compound, space group, theory, remark, result, measured
La2MgSnO6, P21/c, HSE06 hybrid DFT, -, calculated least direct gap 6.07 eV; density 6.63 g/cm³; energy above competing phases 1 meV/atom, -
elpasolite K₂NaAlF₆, -, HSE06 hybrid DFT, -, calculated least direct gap 9.51 eV, -
wurtzite-stannite Cu₂CdGeS₄, -, HSE06+D3, -, calculated least direct gap 1.87 eV; calculated band gap with spin-orbit coupling 1.87 eV; density 4.74 g/cm³; energy above competing phases -19 meV/atom, "band gap 2.05 eV (orthorhombic), density 4.6 g/cm³ (orthorhombic, calculated from X-ray cell)"
CuIn₂PSe₂, Cc, HSE06 hybrid DFT, -, calculated least direct gap 0.79 eV; calculated band gap with spin-orbit coupling 0.77 eV; density 5.29 g/cm³; energy above competing phases 11 meV/atom, -
Ba₄LaAu₇F₃₂, P1, HSE06 hybrid DFT, -, calculated least direct gap 4.35 eV; calculated band gap with spin-orbit coupling 4.15 eV, -
KSCN, Pnma, HSE06 hybrid DFT, -, calculated least direct gap 5.37 eV, -
TbBiSe₃, Pnma, HSE06 hybrid DFT, 4f levels left out, calculated least direct gap 1.99 eV, -
ZnZrN₂, Pna2₁, HSE06 hybrid DFT, -, calculated least direct gap 4.00 eV; calculated band gap with spin-orbit coupling 3.71 eV, -
Cu₃VTe₃Se, R3m, HSE06 hybrid DFT, -, calculated least direct gap 1.48 eV; calculated band gap with spin-orbit coupling 1.04 eV, -
SrTaO₂N, P4/mmm, HSE06 hybrid DFT, -, calculated least direct gap 1.62 eV; calculated band gap with spin-orbit coupling 1.50 eV, "SrTaO2N (I4/mcm): band gap 2.1 eV; SrTaO2N (alloy, I4/mcm): band gap 2.11 eV"
SrGa₂B₂O₇, Cmcm, HSE06 hybrid DFT, -, calculated least direct gap 6.07 eV; calculated band gap with spin-orbit coupling 5.99 eV, -
AgNO₃, R3c, HSE06 hybrid DFT, -, calculated least direct gap 3.74 eV; calculated band gap with spin-orbit coupling 3.51 eV, -
HoOF, R-3m, HSE06 hybrid DFT, 4f levels left out, calculated least direct gap 6.75 eV; calculated band gap with spin-orbit coupling 6.72 eV, -
BiNbO₄, I4₁/a, r2SCAN+rVV10, -, calculated least direct gap 3.39 eV, "BiNbO4 (P-1): band gap 3.36 eV (powder, diffuse reflectance)"
ZrMo₂O₈, C2/c, r2SCANh, -, calculated least direct gap 4.27 eV; calculated band gap with spin-orbit coupling 4.18 eV; density 4.78 g/cm³; energy above competing phases -12 meV/atom, "density 4.771 g/cm³ (monoclinic, powder, X-ray density, X-ray diffraction)"
Bi4O4Se3, Amm2, HSEsol, -, calculated least direct gap 1.58 eV; density 8.97 g/cm³; energy above competing phases 52 meV/atom, -